At the r²SCAN level, NiAs-type PtBi in P63/mmc shows a lowest zone-center optical phonon frequency (negative if imaginary) of 66.97 1/cm.
According to r2SCAN+SOC, TcO3 in Pm-3m has an atomic volume of 13.0 A^3/atom.
At the GGA-PBE level, rutile FeF₂ in P4₂/mnm, No. 136 (+1.12% shear strain between [110] and [001]) shows a lowest zone-center optical phonon frequency (negative if imaginary) of 81.75 1/cm.
At the PET-MAD-S 1.6 (machine-learned potential) level, a two-dimensional crystal of InSbTe₃ (+3% biaxial strain in its plane) shows an E_strain of 13.49 meV/atom and an avg. in-plane σ_2D (tension > 0) of 2.131 N/m.
According to GGA-PBEsol, Zn6Sb3As in R-3m has an atomic volume of 23.1 A^3/atom.
Measurements on unstrained GaP (zincblende, F-43m) find a static permittivity of 11.1 (298 K). According to GGA-PBEsol, GaP in R3̄m, No. 166 (+1% biaxial strain in the (11-20) plane) (remark: doubtful) has a static relative permittivity of 14.1.
Measurements on CuGaS2 (I-42d) find a volume of 18.72 Å³/atom (diffraction). At the GGA-PBEsol level, CuGaS₂ in Ama2, No. 40 shows an atomic volume of 18.4 A^3/atom.
According to GGA-PBEsol, WC-type CrC in P6̄m2, No. 187 (-2% biaxial strain in the (0001) plane) has a lowest zone-center optical phonon frequency (negative if imaginary) of 606.9 1/cm.
According to r2SCAN+rVV10, tetragonal FeTe (remark: doubtful: the cells may be in different spin or electronic states, so their differences needn't come from the stated change) has an incompressibility of 33 GPa.
According to LDA, Au2CuSn3 in C2/m has an electronic DOS in a window of about ±0.4 eV centered on the Fermi energy of 0.387 states/eV per atom.
According to GGA-PBEsol, BiScO3 in R3c (at 3 GPa) has a calculated VBM–CBM gap of 2.95 eV.
According to PBE+D3(BJ), ZrTe2 in P-3m1 (+3% biaxial strain in the (0001) plane) has a calculated VBM–CBM gap of 0.00 eV.